DFT results

Task: estimate the HSE result for a neutral Cu vacancy (site 2 of 3) in CaCu12 in C2/m (26-atom cell, Ca-rich) (remark: doubtful: it includes the strain energy of another functional's geometry).
Answer: formation energy E$_{f}$ 0.70 eV

Task: estimate the GGA-PBEsol result for rhombohedral Sc$_{4}$PdNi$_{2}$Zn in No. 166 (remark: without LO-TO splitting).
Answer: highest phonon wavenumber at q = 0 (without LO–TO splitting) 252 1/cm

Q: What does GGA-PBEsol give for the (110) surface of Hf3Mn2Pd in P4/mmm (9.0 Å film)?
A: The specific surface energy is 2.27 J m⁻².

Task: estimate the vdW-DF-cx result for orthorhombic Hf$_{2}$Ti$_{2}$NiPd in No. 31 (remark: doubtful: it includes the strain energy of another functional's geometry).
Answer: ΔH$_{f}$ -0.35 eV per atom

Q: What does WC give for cubic SrPb$_{3}$O$_{4}$ in No. 221?
A: The modulus of rigidity (Hill average) is 46.03 GPa, the VRH-averaged elastic modulus E is 119.1 GPa, the maximum zone-centre phonon frequency ω$_{max}$ of the modelled cell is 239.7 1/cm, the ν$_{H}$ is 0.294, the polycrystalline longitudinal sound velocity is 4.136 km s⁻¹ and the polycrystalline transverse sound velocity is 2.236 km s⁻¹.

Task: estimate the HSE result for a (11$\bar{2}$0)-oriented rhombohedral Ta$_{2}$RuCoSi$_{2}$ surface in No. 166 (3.9 Å thick).
Answer: density of states N(E) averaged over approximately E$_{F}$ ± 0.2 eV 0.758 states/eV per atom

Task: estimate the r2SCAN+rVV10 result for trigonal CdGeTeO$_{6}$ in No. 149.
Answer: effective mass of electrons 0.28 m0

Task: estimate the HSE result for Hg substituting for Al in double perovskite Sr2AlTaO6 in Fm-3m (1 in 4).
Answer: calculated occupied-unoccupied gap 0.000 eV

Q: What does GGA-PBEsol give for orthorhombic CdHgTe$_{2}$ in No. 62?
A: The calculated smallest valence-to-conduction band gap at the same k-point is 0.239 eV.

Task: estimate the r2SCAN+D3(BJ) result for Ti4AlSiC2 in P-6m2.
Answer: density of states N(E) averaged over approximately E$_{F}$ ± 0.4 eV 0.373 states/eV per atom

Q: What does r²SCAN give for a (100)-oriented tetragonal Nd$_{2}$Fe$_{2}$O$_{3}$Se$_{2}$ surface in No. 139 (3.9 Å thick)?
A: The net magnetic moment μ is 1.56 μB/atom.

Task: estimate the HSE12s result for a (100)-oriented tetragonal BaZrN$_{2}$ surface in No. 129 (6.2 Å thick).
Answer: calculated energy band gap 1.78 eV
Experimentally, bulk BaZrN2 (P4/nmm) has a band gap of 1.97 eV (polycrystal, optical absorption edge).